B3LYP gives β-Mg2Si a theoretical lowest direct bandgap of 3.089 eV. As measured, Mg2Si (Fm-3m) has a smallest direct gap of 2.17 eV (roughly, at 77 K, by reflectivity).
Stillinger-Weber (force field) gives Zn2STe in R3m (+0.75% biaxial strain in the (0001) plane) a mean atomic volume of 24.5 Å^3/atom.
DFT-PBEsol predicts that GaBP2 in P3m1 has a c33 of 310.2 GPa, a c44 of 66.51 GPa, a νH of 0.206, an empirically estimated Vickers hardness of 12.31 GPa, a vL (polycrystal) of 7.611 km/s and a transverse sound velocity vt of the polycrystalline aggregate of 4.632 km/s.
DFT-r2SCAN gives NaNCO in R3m (at 2 GPa) a volume strain εV of -5.988 %.
DFT (LDA) gives NbW2 in I4/mmm (remark: without LO-TO splitting) a highest optical phonon frequency at Γ of 255 1/cm.
SevenNet-l3i5 (machine-learned potential) gives Zr2NbCN2 in I4mm a K0 of 256 GPa.
PBE0@PBE gives ZnHgS2 in P-4m2 a theoretical bandgap of 2.26 eV.
DFT-r2SCAN predicts that WC-type NbN has a calculated density of 8.173 g cm⁻³, a mean distance to the closest neighbouring atom of 2.231 Å, a lattice parameter a of 2.953 Å, a cell length c of 2.876 Å and an average distance between Nb and its 6 nearest neighbours of 2.231 Å. When it is measured, a = 2.95 Å (WC type, Nb-rich limit of homogeneity range). When NbN (δ, cubic, B1 (rock-salt), Fm-3m) is measured, the density is 8.47 g/cm³ (calculated from X-ray lattice constants).
DFT-PBEsol gives Cd3HgS4 in Cm a calculated density of 5.531 g cm⁻³, a mean distance to the closest neighbouring atom of 2.528 Å, a lattice parameter a of 15.27 Å, a unit-cell edge length b of 4.141 Å, a cell length c of 7.163 Å and an interaxial angle β in the conventional cell of 118.0 °.
PBEsol+D3(BJ) gives zinc-blende BP in F-43m (-1.5% biaxial strain in the (111) plane) an electron band mass of 0.31 m0. When unstrained BP (zincblende, F-43m) is measured, the electron mass is 0.67 m_e (300 K).
PET-OMAD-S (machine-learned potential) gives CsCl-type LaHg a c11 of 57.13 GPa, a c12 of 57.10 GPa and a c44 of 22.39 GPa.
DFT-PBE gives K4Cl3F in Pm-3m a K0 of 18 GPa.
DFT-PBEsol gives ScLiGe in P63mc a mean atomic volume of 16.6 Å^3/atom.
DFT (LDA) predicts that ScInAlN3 in P3m1 (+1% uniaxial strain along [0001]) has a mean atomic volume of 10.5 Å^3/atom.
PBEsol+D3(BJ) predicts that hcp Cd in P63/mmc (at 2 GPa) has a mean atomic volume of 19.2 Å^3/atom. In the lab, Cd (P63/mmc) at ambient pressure shows a volume of 21.59 Å³/atom (diffraction).
PET-OMAD-S (machine-learned potential) predicts that KAuF4 in I4/mcm has a mean atomic volume of 17.2 Å^3/atom. Measurements on it find a volume of 17.01 Å³/atom (diffraction).